DFT results

Formula & Space group & observed & Theory & Remark & Result \\
\hline
Os2Si3 (osmium sesquisilicide) & Pbcn, orthorhombic & formation enthalpy = -49.5 kcal/mol (298 K) & r²SCAN & - & formation energy -0.46 eV per atom \\
AuCu3-type YPd3 & - & formation enthalpy = -316 kJ/mol (give or take 0.067, by direct synthesis calorimetry) & rev-vdW-DF2 & - & formation energy -0.89 eV per atom \\
SbAs (antimony arsenide) & R3m, rhombohedral & a = 4.066, c = 10.889 Å (single crystal, 295 K, single-crystal X-ray diffraction) & PBE & - & lattice parameter along the a axis 4.103 Å; unit-cell parameter c 11.043 Å \\
WB4 (tungsten tetraboride) & P6_3/mmc, hexagonal & - & rVV10 & - & formation energy -0.19 eV per atom \\
tetragonal Cr5Si3 & - & - & r2SCANh & - & Cr spin moment 2.98 μ_B; Si spin moment 0.02 μ_B \\
Ba3Tb2P4S16 & Pbcn, orthorhombic & - & PBE0 & 4f levels left out & calculated smallest direct band-gap energy Eg,dir 4.18 eV \\
Cs2ZnGe3Se8 & P2_12_12_1, orthorhombic & - & LAK & - & formation energy -0.76 eV per atom \\
LiFePO4 (lithium iron(II) phosphate) & Pnma, orthorhombic & ordered moment = 3.8 μB (olivine, for Fe, neutron diffraction) & r2SCAN+U & - & Fe spin moment 3.46 μ_B \\